Compound & Space group & Case & Method & Remark & Result & experimental value \\
\hline
MgCdZn₂Se₄ & I4̄2m, #121 & - & r2SCAN+rVV10 & - & mass per unit volume 4.90 g/cc; energy relative to competing phases 22 meV/atom; cohesive energy per atom 3.11 eV per atom & - \\
K₃GdF₆ & P2₁/c, #14 & - & HSE06 & - & calculated E_gap 8.35 eV & - \\
Ca3Bi2O & Cmcm & (150) surface & r2SCAN+rVV10 & - & surface energy per unit area 0.63 J/m^2 & - \\
KBaNi₄P₄ & Cmmm, #65 & - & r2SCAN & - & formation energy from the elements -0.74 eV per atom & - \\
ordered Sc₀.₅Al₀.₅N & Pmc2₁, #26 & - & r2SCAN & - & ECS flatness 1.1; surface energy weighted by Wulff facet area fractions 1.908 J/m^2; ΔEf (5 nm particle) -1.519 eV per atom & - \\
BaMg5Sb4 & P-3m1 & - & r2SCAN & - & high-frequency dielectric constant ε∞ (r2SCAN) 10.01 & - \\
Ag3Au4 & Immm & - & r2SCAN+rVV10 & - & formation energy from the elements -0.07 eV per atom & - \\
Zn₁₆TiW₇O₃₂ & P1, #1 & treated as non-magnetic & r2SCAN+U & - & calculated E_gap 1.25 eV & - \\
Ca₄GeN₄ & P2₁/c, #14 & - & r2SCAN & - & magnetic moment per atom 0.00 μ_B/atom & - \\
Cs₆BaBr₈ & R3̄, #148 & (011̄5) surface plane & r2SCAN+rVV10 & - & surface energy per unit area 0.19 J/m^2 & - \\
CuBeGaSe₃ & Cm, #8 & - & HSE06 & - & calculated E_gap 1.79 eV & - \\
Hf₂CoCuSn₂ & P4̄m2, #115 & - & r2SCAN & - & calculated Eg (direct) 0.38 eV & - \\
Pd₆PtCu & Fm3̄m, #225 & - & r2SCAN & - & mass per unit volume 12.75 g/cc; cohesive energy per atom 4.31 eV per atom; density of states at the Fermi level 1.50 per eV per atom & - \\
Hf₃Ni₇Si₄ & C2/m, #12 & (112) surface plane & r2SCAN & on (112), with the saddle 0.76 eV below the gas & activation barrier Ea for dissociative adsorption of H₂S(g) calculated with the r2SCAN functional 0.00 eV & - \\
vanadium monoboride (VB) & Fm3̄m, #225 & - & r2SCAN & - & average volume per atom 9.7 Å3/atom & VB (Cmcm): volume 9.16 Å³/atom (295 K, diffraction) \\
lithium thiophosphate (Li₃PS₄) & I4̄2m, #121 & - & HSE06 & - & calculated Eg (direct) 4.04 eV & - \\
Mg4TeSe2S & P-4m2 & - & HSE06 & - & calculated Eg (direct) 3.02 eV; mass per unit volume 3.19 g/cc; energy relative to competing phases 31 meV/atom & - \\
Hg₁₆Cd₁₅PdO₁₆Se₁₆ & P1, #1 & - & r2SCAN & the magnetic order is undecided & magnetic moment per atom 0.03 μ_B/atom & - \\
Ba₈MgNi₇F₃₂ & P1, #1 & - & r2SCAN+U & - & bulk elastic modulus 62 GPa & - \\
In₂Sn₂O₇ & Fd3̄m, #227 & - & DD-RSH-CAM & - & calculated Eg (DD-RSH-CAM) 2.98 eV & - \\
Sr₃Ga₂O₆ & P2₁/c, #14 & - & HSEsol & - & magnetic moment per atom 0.00 μ_B/atom & - \\
ScHf₃S₆ & C2/m, #12 & (101̄) surface plane & PBEsol & - & E_vac − EF 4.07 eV & - \\
HoTeI & Pmmn & - & r2SCAN+rVV10 & - & formation energy from the elements -1.63 eV per atom & - \\
PtIn₃₁Te₁₆Se₃₂ & Cm, #8 & - & r2SCAN+rVV10 & - & average volume per atom 33.7 Å3/atom & - \\